First-principles data

## YCu3Al2 (Cmcm), Y-site Zr, 1 of 4 replaced
r²SCAN+SOC results
remark: doubtful: it includes the strain energy of another functional's geometry
substitution energy: 0.78 eV

## Nb2W2Mo3 (C2/m)
DFT (LDA) results
density of states within about 0.2 eV of the Fermi level: 0.510 states/eV per atom

## Mg3Hf2TiN6, slab cut parallel to the (100) plane, film thickness ~13 Å, plane indexed on the ordered lattice
MS0 results
electron affinity: 2.63 eV

## U2Pd2In (P4/mbm)
DFT-PBEsol results
lattice constant a: 7.463 Å
lattice constant c: 3.771 Å
density: 12.71 g/cm³
mean distance to the nearest neighbour: 2.841 Å
shortest distance between two atoms: 2.826 Å
experiment: a = 7.637, c = 3.752 Å (tetragonal U3Si2-type, single crystal, diffraction)

## cadmium monosulfide (R3m), (11-20) slab, 6.2-Å-thick slab
N12-SX results
calculated band gap: 2.99 eV
experiment: bulk CdS (P63mc): band gap = 2.42 eV

## TiRuRhIn (F-43m), (1 1 0) slab, 6.6-Å-thick slab
HISS results
density of states within about 0.2 eV of the Fermi level: 0.430 states/eV per atom

## Rb2AgNbSe4 (Fddd), (1 0 0) slab, 4.5-Å-thick slab
DFT-PBEsol results
work function: 3.59 eV

## Nb3B4 (C2/m), Nb-site Cd (7-fold site), 1 of 15 replaced
DFT-PBEsol results
density of states within about 0.4 eV of the Fermi level: 0.260 states/eV per atom

## LaRuSi2 (P2_1/m), (0 1 0) slab, 4.1-Å-thick slab
DFT (r2SCAN) results
work function: 3.40 eV

## Zn4S3Te (R3m), neutral Zn vacancy (site 4 of 4), supercell size: 32 atoms, reference: pure elements
DFT (LDA) results
remark: doubtful: it includes the strain energy of another functional's geometry
formation energy: 3.04 eV

## Ga4Al2P3Sb3 (Pm), neutral Sb vacancy (next to 1 Al and 3 Ga), supercell size: 24 atoms, reference: pure elements
DFT-PBEsol results
remark: doubtful
formation energy: 2.46 eV

## ScIn3Al4N8 (C2), neutral In vacancy (site 1 of 2), 32-atom cell
DFT (r2SCAN) results
remark: doubtful: the cell, or its vacuum, may be too small for this result
net spin moment of the cell: 1 μB
largest spin moment on one atom: 0.630 μB

## Ag2HgSiS4 (Pmn21), Au substituting for Hg, 1 in 4
WC results
calculated widest gap near the Fermi level: 0.822 eV
calculated gap between filled and empty levels: 0.000 eV

## scheelite-type LiBiF4, (0 0 1) slab, 11.2-Å-thick slab
hybrid DFT (HSE06) results
ionization potential: 8.77 eV

## Zr3TiSe8 (R-3m), Zr-site vanadium, 1 of 6 replaced
r²SCAN0 results
remark: doubtful: the moment doesn't fit the electron count, so bands are partly filled on this k-mesh
calculated widest gap near the Fermi level: 0.637 eV
calculated gap between filled and empty levels: 0.000 eV
net spin moment of the cell: 2 μB
largest spin moment on one atom: 1.908 μB

## TiSn2PtS8 (P2/m)
DFT (LDA) results
remark: doubtful: it relaxed to a cell whose proportions differ from the given one's by over 8%
density of states within about 0.4 eV of the Fermi level: 0.214 states/eV per atom